tetragonal Al3N2As (I-4m2) (-0.75% (001) biaxial strain) was studied in GGA-PBEsol, where its average volume per atom equals 13.7 A^3/atom.
orthorhombic Si4CSn3 (Pmm2) (+1% (001) biaxial strain) was studied in GFN1-xTB (tight binding), where its average volume per atom equals 21.6 A^3/atom.
cubic IrSi2 (Fm-3m) was studied in WC, where its average volume per atom equals 15.4 A^3/atom.
orthorhombic Li5AgCu (Imm2) was studied in MACE-MPA-0 (machine-learned potential), where its average volume per atom equals 16.2 A^3/atom.
In the lab, NaTaO3 (Pnma) at ambient pressure shows a volume of 12.54 Å³/atom (diffraction). NaTaO3 (Pnma) (at 3 GPa) was studied in HSE, where its average volume per atom equals 12.5 A^3/atom.
Within HSE, tetragonal YLuIn2Al4 (P4/mmm) is found to have an average volume per atom of 20.5 A^3/atom.
Within r²SCAN, triclinic Sb4Ta2O11 (P-1) is found to have an average volume per atom of 14.7 A^3/atom.
Experiment gives unstrained Mn2AlB2 (Cmmm) a volume of 9.35 Å³/atom (diffraction). Mn2AlB2 MAB phase (-1.2% (001) biaxial strain) was studied in GGA-PBEsol, where its average volume per atom equals 8.7 A^3/atom.
Within HSE, SrCaRu2O6 (C2/m) is found to have an average volume per atom of 11.5 A^3/atom.
tetragonal Ag4InSn2Sb (I4/mmm) was studied in vdW-DF2, where its average volume per atom equals 28.0 A^3/atom.
rhombohedral Po2As2Se (R-3m) was studied in r2SCAN+D3(BJ), where its average volume per atom equals 27.6 A^3/atom.
Within rVV10, PbH3Br (Cmc21) is found to have an average volume per atom of 18.9 A^3/atom.
NbCrPt6 (P4/mmm) was studied in r²SCAN, where its average volume per atom equals 15.4 A^3/atom.
rhombohedral In5Al3As4Sb4 (R3m) was studied in GGA-PBEsol, where its average volume per atom equals 29.2 A^3/atom.
hexagonal Ti4InPbN2 (P-6m2) was studied in r²SCAN, where its average volume per atom equals 14.9 A^3/atom.
Within r2SCAN+rVV10, CrRu2Rh6 (C2/m) is found to have an average volume per atom of 13.3 A^3/atom.
When C6H12N3OP (R3m) at ambient pressure is measured, the volume is 7.89 Å³/atom (diffraction). Within HSE06+D3, rhombohedral C6H12N3OP (R3m) (at 4 GPa) is found to have an average volume per atom of 6.8 A^3/atom.
Within GGA-PBEsol, tetragonal Ta3TiW2Pt2 (I4mm) is found to have an average volume per atom of 16.2 A^3/atom.
TiPdAu6 (C2/m) (+1% uniaxial strain along [100]) was studied in EAM (force field), where its average volume per atom equals 17.0 A^3/atom.
Within r²SCAN, tetragonal GaAl4N2As3 (I-4m2) (at 3 GPa) is found to have an average volume per atom of 16.4 A^3/atom.
Experimentally, C22H14 (P-1) at ambient pressure has a volume of 9.61 Å³/atom (103 K, diffraction). Within r2SCAN+D4, triclinic C22H14 (P-1) (at 1 GPa) is found to have an average volume per atom of 8.5 A^3/atom.
Within GGA-PBEsol, LaFeIrSi2 (I-4m2) is found to have an average volume per atom of 16.6 A^3/atom.
Within PET-OMat-S (machine-learned potential), VRe (P21/m) is found to have an average volume per atom of 14.2 A^3/atom.
Within GGA-PBEsol, orthorhombic RuNiCu (Imm2) is found to have an average volume per atom of 11.8 A^3/atom.